Calculated properties

## cubic K₂TaAsO₆ (Fm-3m, No. 225)
HSE06@PBE results
theoretical minimum direct energy gap: 3.485 eV

## CsRbO (F-43m)
HSE06@PBE results
theoretical E_gap: 3.1 eV

## InAlSb2 (P-4m2), +0.5% uniaxial strain along [100]
PET-MAD-S 1.6 (machine-learned potential) results
remark: without LO-TO splitting
highest optical phonon frequency at Γ: 307 cm-1

## cubic RuMnCoSi (F-43m, No. 216)
MACE-MPA-0 (machine-learned potential) results
polycrystalline longitudinal sound velocity: 6.492 km/s
transverse elastic wave velocity in the polycrystal: 3.538 km/s
Debye temperature from elastic constants: 510.3 K

## tetragonal bismuth(III) oxybromide (BiOBr) (P4/nmm, No. 129), in the unit cell of BiOCl
PBE+D3(BJ) results
minimum optical phonon frequency ω_min at the Γ point (imaginary modes negative): 76.39 cm-1
average high-frequency dielectric constant: 7.597
static refractive index n(0) averaged over directions: 2.756
birefringence n_∥ − n_⊥ relative to the optic axis: -0.235
expt.: BiOBr (layered BiOBr, P4/nmm): refractive index 2.2 (nanostructure, at 1550 nm, in the basal plane, spectral ellipsometry)

## tetragonal Pb₂SnTiO₆ (P4mm, No. 99)
PBE results
directional harmonic mean hole mass ⟨1/m_h*⟩⁻¹: 0.635 m_e
energy relative to the P4/mmm phase: -36.96 meV per atom

## rhombohedral Co₂PtNi (R3m, No. 160)
MACE-MPA-0 (machine-learned potential) results
cell volume per atom: 13 Å3/atom

## orthorhombic NaZnHBr₂ (Pmmm, No. 47)
MACE-MPA-0 (machine-learned potential) results
cell volume per atom: 20 Å3/atom

## orthorhombic SbNbO₄ (Pna2₁, No. 33), +0.5% equibiaxial strain in (001)
r2SCAN results
maximum first-shell bond length around antimony: 2.568 Å

## tetragonal Fe₅Pt₂Ni₃ (P4/mmm, No. 123)
r2SCAN results
remark: doubtful: it includes the strain energy of another functional's geometry
E_f: -0.1 eV atom⁻¹

## tetragonal TaRuNi₂ (P4/mmm, No. 123)
PBE results
E_f: -0.3 eV atom⁻¹

## trigonal SrAlGeH (P3m1, No. 156)
PBE results
E_f: -0.5 eV atom⁻¹